First-principles data

Calculations on HfVAlC (space group P3m1) (P3m1 order with 50% unlike pairs) with MACE-MPA-0 (machine-learned potential) yield an E_form of -0.54 eV/atom.
Calculations on stage-1 RbC8 (-1.2% uniaxial strain along [010]) with PBE (remark: doubtful) yield a density of states within about 0.4 eV of the Fermi energy of 0.187 states/eV per atom.
Calculations on Cd2SSe (space group R-3m) with CHGNet 0.3.0 (machine-learned potential) yield a volume per atom of 22.4 Å3/atom.
With MACE-MPA-0 (machine-learned potential), we obtain for WC-type ZrTe a total-energy difference E − E_Pnma of 14.76 meV/atom.
With GFN1-xTB (tight binding), we obtain for Ti2CN (space group P4/mmm) (+1% biaxial strain in the (100) plane) a strain energy of 3.003 meV/atom and a mean in-plane stress (negative in compression) of 4.365 GPa.
With r2SCAN, we obtain for NaMnP (space group P4/nmm) (remark: doubtful) a volume per atom of 16.9 Å3/atom.
Experiment gives WO3 (P21/c) a volume of 13.24 Å³/atom (diffraction). With PBE, we obtain for WO3 (space group P-421m) a volume per atom of 14.3 Å3/atom.
Calculations on Cr3TaCN3 (space group P3m1) (-0.8% uniaxial strain along [0001]) with LDA yield a density of states within about 0.2 eV of the Fermi energy of 0.419 states/eV per atom.
With GFN1-xTB (tight binding), we obtain for zinc-blende AgCl an energy relative to the rock-salt phase of -42.26 meV/atom.
Calculations on Li2PbO2 (space group C2/c) with r2SCAN yield an effective mass of electrons of 0.66 m_0.
Calculations on Ga2SeS (space group P3m1) with MACE-MPA-0+D3(BJ) (machine-learned potential) yield a total-energy difference E − E(ordered P-6m2) of 0.155 meV/atom.
With PBE+U, we obtain for Mn2BiSb3O8 (space group Ama2) a magnetic moment of 0.00 Bohr magnetons per atom.